DFT results

We ran PET-OMat-S (machine-learned potential) on O4TaTi [Pmn21] (+1% equibiaxial strain in (100)) and found that its cell volume per atom is 11.6 Å³ per atom. We ran SevenNet-l3i5 (machine-learned potential) on O6RuSnSr2 [P4/mmm] and found that its cell volume per atom is 13.3 Å³ per atom. We ran SevenNet-l3i5 (machine-learned potential) on MgO3Zn2 [P63mc] and found that its cell volume per atom is 12.3 Å³ per atom. When CTa (Fm-3m) is measured, the volume is 11.04 Å³/atom (diffraction). We ran revPBE on WC-type CTa and found that its cell volume per atom is 11.7 Å³ per atom. When chalcopyrite As2SiZn [I-42d] (-2% equibiaxial strain in (100)) is calculated with PET-MAD-S 1.6 (machine-learned potential), the cell volume per atom is 21.0 Å³ per atom. When ordered In0.8Ga0.2P0.8As0.2 [Cm] (-2% equibiaxial strain in (001)) is calculated with SevenNet-l3i5 (machine-learned potential), the cell volume per atom is 25.3 Å³ per atom. In experiments on CdTe (F-43m), the volume is 34.01 Å³/atom (diffraction). When rocksalt CdTe is calculated with rev-vdW-DF2 (remark: doubtful), the cell volume per atom is 28.0 Å³ per atom. In the lab, unstrained Pd (Fm-3m) shows a volume of 14.71 Å³/atom (diffraction). We ran EAM (force field) on hexagonal close-packed Pd (-1% equibiaxial strain in (10-10)) and found that its cell volume per atom is 14.7 Å³ per atom. We ran DFT (PBEsol) on ordered In0.75Ga0.25P0.75As0.25 [R3m] (+1% equibiaxial strain in (0001)) and found that its cell volume per atom is 25.1 Å³ per atom. We ran r2SCAN meta-GGA on Al2La3O9Ti [Cmmm] and found that its cell volume per atom is 11.3 Å³ per atom. When Bi3SbSe6 [R-3m] is calculated with MACE-MPA-0+D3(BJ) (machine-learned potential), the cell volume per atom is 27.8 Å³ per atom. When ordered GaAs0.875P0.125 [P3m1] is calculated with DFT (PBEsol), the cell volume per atom is 22.3 Å³ per atom. When Ag3Ba2O7Sc [Pmmm] (pressure: 8 GPa) is calculated with DFT (PBE), the cell volume per atom is 14.4 Å³ per atom. We ran DFT-LDA on ordered In0.5Ga0.5P0.5As0.5 [R3m] and found that its cell volume per atom is 23.6 Å³ per atom. In experiments on unstrained BrNa (Fm-3m), the volume is 26.64 Å³/atom (diffraction). We ran DFT (PBE) on rocksalt BrNa [Fm-3m] (-0.75% equibiaxial strain in (111)) and found that its cell volume per atom is 27.1 Å³ per atom. When ordered In0.5Ga0.5P [P3m1] is calculated with DFT (PBE), the cell volume per atom is 23.6 Å³ per atom. We ran PBE+D3(BJ) on ordered In0.25Ga0.75Te0.25Se0.75 [P3m1] (pressure: 6 GPa) and found that its cell volume per atom is 23.5 Å³ per atom. When S3W [P4/ncc] is calculated with revTPSS, the cell volume per atom is 26.0 Å³ per atom. We ran DFT (PBE) on HgMn2Te3 [I-4m2] (AFM, alternating (110) planes) and found that its cell volume per atom is 33.3 Å³ per atom. We ran r2SCAN meta-GGA on ordered AlP0.75Sb0.25 [Cm] and found that its cell volume per atom is 22.5 Å³ per atom. As measured, GeNi (Pnma) has a volume of 13.40 Å³/atom (diffraction). When orthorhombic GeNi is calculated with SevenNet-l3i5 (machine-learned potential), the cell volume per atom is 13.6 Å³ per atom. Measurements on O2Sn (P42/mnm) find a volume of 11.97 Å³/atom (diffraction). When rutile O2Sn is calculated with MACE-MPA-0+D3(BJ) (machine-learned potential), the cell volume per atom is 12.3 Å³ per atom. We ran DFT (PBE) on ordered In0.25Ga0.75N [P-6m2] and found that its cell volume per atom is 12.7 Å³ per atom. In the lab, unstrained PbTe (Fm-3m) shows a volume of 33.36 Å³/atom (120 K, diffraction). We ran GFN1-xTB (tight binding) on rock-salt PbTe [Fm-3m] (+0.8% biaxial strain in the (111) plane) and found that its cell volume per atom is 30.3 Å³ per atom. Measurements on Sb2Te3 (R-3m) at ambient pressure find a volume of 31.97 Å³/atom (302 K, diffraction). We ran r2SCAN+rVV10 on Sb2Te3 [R-3m] (at 6 GPa) and found that its cell volume per atom is 29.1 Å³ per atom. We ran Stillinger-Weber (force field) on Cd2STe [P3m1] (+1% biaxial strain in the (0001) plane) and found that its cell volume per atom is 29.5 Å³ per atom. We ran vdW-DF on NbO4Ti [I-4m2] (-1.2% equibiaxial strain in (001)) and found that its cell volume per atom is 12.9 Å³ per atom. When NbSe5Ta [I4mm] is calculated with MACE-MPA-0 (machine-learned potential), the cell volume per atom is 40.5 Å³ per atom. Experiment gives CK2O3 (P21/c) a volume of 15.66 Å³/atom (diffraction). When gamma-CK2O3 is calculated with r2SCAN meta-GGA, the cell volume per atom is 15.5 Å³ per atom. We ran r2SCAN meta-GGA on La4LuO12Sc3 [P-1] (uniaxially strained by +1% along [001]) and found that its cell volume per atom is 13.8 Å³ per atom. Measurements on AsB (F-43m) find a volume of 13.63 Å³/atom (diffraction). When AsB [P63/mmc] is calculated with PET-OMat-S (machine-learned potential), the cell volume per atom is 12.7 Å³ per atom. Measurements on unstrained O3PbV (P4mm) find a volume of 13.49 Å³/atom (293 K, diffraction). When O3PbV [P4mm] (+0.8% equibiaxial strain in (110)) is calculated with r2SCAN meta-GGA, the cell volume per atom is 13.9 Å³ per atom.